Simulation summary

We ran r2SCAN meta-GGA on CsKTcO<sub>4</sub> in #11 and found that its site-projected magnetic moment of Tc is 0.41 Bohr magnetons.

When Ca<sub>7</sub>SeBr<sub>12</sub> in #148 is calculated with HSE06 hybrid DFT, the theoretical band-gap energy is 5.36 eV.

When Ti<sub>2</sub>AuAl in #123 is calculated with r2SCAN meta-GGA, the site-projected magnetic moment of Ti is 0.81 Bohr magnetons and the site-projected magnetic moment of Au is 0.05 Bohr magnetons.

We ran r2SCAN+rVV10 on KHfPS<sub>5</sub> in #12 and found that its V<sub>zz</sub>(K) is -1.74 ×10²¹ V/m², its electric field gradient asymmetry η at the potassium nucleus is 0.12, its magnitude of the K quadrupole coupling constant is 2.54 MHz, its highest ν<sub>NQR</sub>(K) is 1.27 MHz, its V<sub>zz</sub>(Hf) is 7.93 ×10²¹ V/m² and its electric field gradient asymmetry η at the hafnium nucleus is 0.92.

We ran r2SCAN+rVV10 on PaTe3 in P21/m and found that its theoretical band gap with SOC is 0.00 eV.

We ran r2SCAN meta-GGA on Pb(SeO3)2 in P21/c and found that its E(VB) − E(VB−1) is 0.18 eV.

We ran r2SCAN+rVV10 on PbF<sub>4</sub> in #139 and found that its hole effective mass m<sub>h</sub>* in the (001) plane is 6.4 m_e and its effective mass of holes in the c direction is 7.3 m_e.

When CuIn2F8 in C2/m is calculated with r2SCAN+U, the energy above the ground-state hull is 26 meV atom⁻¹ and the crystal density is 5.33 g/cm3.

When Na<sub>3</sub>GdCl<sub>6</sub> in #146 is calculated with r2SCAN+rVV10, the electron DOS mass m<sub>de</sub> is 33 m_e, the conduction band effective density of states N<sub>c</sub> at room temperature is 4.8e+21 cm^-3, the E(next same-spin CB) − E(lowest CB) is 0.05 eV, the ΔE from CBM to opposite-spin CBM is 1.22 eV, the hole effective mass m<sub>h</sub>* is 5.1 m_e and the m*<sub>DOS</sub>,h is 3.2 m_e.

When XeF<sub>3</sub> in #14 is calculated with r2SCAN+rVV10, the E<sub>coh</sub> with spin-orbit coupling is 1.42 eV/atom.

We ran r2SCAN+U on Cu<sub>2</sub>MnTi<sub>3</sub>(PO<sub>4</sub>)<sub>6</sub> in #1 and found that its 3d orbital population per Cu atom (occupied states) is 9.5, its centroid of the occupied Cu 3d PDOS (E<sub>F</sub> = 0) is -2.87 eV, its 3d orbital population per Mn atom (occupied states) is 4.8, its centroid of the occupied Mn 3d PDOS (E<sub>F</sub> = 0) is -4.61 eV, its 3d orbital population per Ti atom (occupied states) is 1.9 and its centroid of the occupied Ti 3d PDOS (E<sub>F</sub> = 0) is -5.84 eV.

When TlF in #129 is calculated with r2SCAN+rVV10, the atomic volume is 20.4 Å³/atom. When it is measured, the volume is 21.91 Å³/atom (diffraction).